Calculated properties

[RPBE] LuNi₂B₂C (space group I4/mmm): compression modulus = 178 GPa
[rVV10] brucite Mg(OH)₂: cell volume per atom = 8 Å³ per atom; vs measured: volume 8.20 Å³/atom (diffraction)
[vdW-DF-cx] NaCeP2Se6 (space group P21/c): local spin moment on Ce = 0.98 Bohr magnetons
[PET-OMat (a learned potential that was trained on PBE), at its own relaxed structure and not DFT's] D022 VAl₃: cell volume per atom = 15 Å³ per atom
[G0W0 from PBE] KH₃Se₂O₆ (space group Pbcn), on the r2SCAN+rVV10 structure: computed E_gap = 7.3 eV; vs measured: optical gap 4.88 eV (single crystal, 293 K, optical absorption edge)
[PBE] Cs₃Bi₂I₆Cl₃ (space group P3̄m1): computed smallest valence-to-conduction band separation at the same k-point = 2.17 eV; vs measured: optical gap 2.07 eV
[r2SCAN] inverse Heusler Fe2CoSi (space group F-43m): lattice constant a = 5.562 Å; vs measured: a = 5.64 Å (polycrystal, 295 K, powder X-ray diffraction)
[BLYP] LiBH₄ (space group Pnma) (remark: it relaxed far from the starting structure): E_form = -0.4 eV per atom; vs measured: formation enthalpy -191 kJ/mol (orthorhombic)
[revPBE+D3] ferroelectric LiTaO3 (space group R3c): lattice constant a = 5.136 Å, c = 13.819 Å; vs measured: a = 5.143 Å (298 K)
[r2SCAN0] NbI5 (space group P-1): E_form = -0.6 eV per atom; vs measured: NbI5 (phase not stated): formation enthalpy -0.466 eV/atom (298 K)
[HSE06] malayaite (CaSnSiO₅): static k value = 16; vs measured: static permittivity 11.4 (polycrystal, microwave dielectric measurement)
[MS2] calcite-type MnCO₃: cell volume per atom = 10 Å³ per atom; vs measured: volume 10.32 Å³/atom (diffraction)
[PBE] 2H-MoSe₂ (remark: of the electrons alone, at long wavelengths): refractive index = 3.31, double refraction = 1.80; vs measured: refractive index 4.83 (2H, at 750 nm, Kramers-Kronig reflectivity), size of the birefringence 1.44 (layered, uniaxial, at 1550 nm, optically negative, spectroscopic ellipsometry)
[PBE] perovskite KZnF₃: isotropic shear modulus = 32.9 GPa, isotropic modulus of elasticity E = 85.3 GPa, isotropic Poisson's ratio = 0.297, elastic stiffness constant C11 = 116 GPa, elastic stiffness constant C12 = 47.2 GPa, elastic stiffness constant C13 = 47.2 GPa; vs measured: shear modulus 39.2 GPa (Voigt average of measured elastic constants), Poisson's ratio 0.289 (cubic perovskite, 295 K, Hill average of measured single-crystal elastic constants, ultrasonic pulse), C11 134.5 GPa, C12 52.7 GPa
[r2SCANh] CrP₄ (space group C2/c): E_form = -0.3 eV per atom
[rVV10] CrB-type ScSi: E_form = -0.7 eV per atom
[vdW-DF3-opt2] alpha-MnSO₄: cell volume per atom = 12 Å³ per atom; vs measured: volume 12.09 Å³/atom (diffraction)
[B3LYP] Rb2Zn3(SeO3)4 (space group P21/c): lattice constant a = 14.375 Å, b-axis lattice constant = 7.332 Å, c = 15.281 Å, lattice angle β = 94.98 °
[B3LYP] Ba₂HgS₅ (space group Pnma): E_form = -1.3 eV per atom
[PBEsol] rock-salt SrSe (space group Fm3̄m): lattice constant a = 6.202 Å; vs measured: a = 6.23 Å (cF8)
[r2SCAN+U] inverse spinel NiFe₂O₄ (space group Imma): local spin moment on Ni = 1.65 Bohr magnetons, local spin moment on Fe = 3.96 Bohr magnetons; vs measured: NiFe2O4 (inverse spinel, Fd-3m): ordered moment 2.22 μB (for Ni, neutron diffraction), ordered moment 4.73 μB (for Fe, octahedral B site, neutron diffraction)
[vdW-DF3-opt2] BaFe₂Se₃ (space group Pnma): lattice constant a = 11.531 Å, b-axis lattice constant = 5.353 Å, c = 8.992 Å; vs measured: a = 11.883, b = 5.414, c = 9.141 Å (5 K, diffraction, on the paper's own axes)
[PBE0] Ba₃Ta₂Se₉ (space group P2₁/c), on the r2SCAN+rVV10 structure: computed E_gap = 2.6 eV; vs measured: band gap 1.6 eV (monoclinic Ba3TM2Se9 type, powder, 298 K, UV-vis diffuse reflectance)
[r2SCAN+rVV10] Na₂Ti₃O₇ (space group P2₁/m) (remark: the highest polar mode's): long-wavelength transverse optical (TO) phonon frequency = 917 cm^-1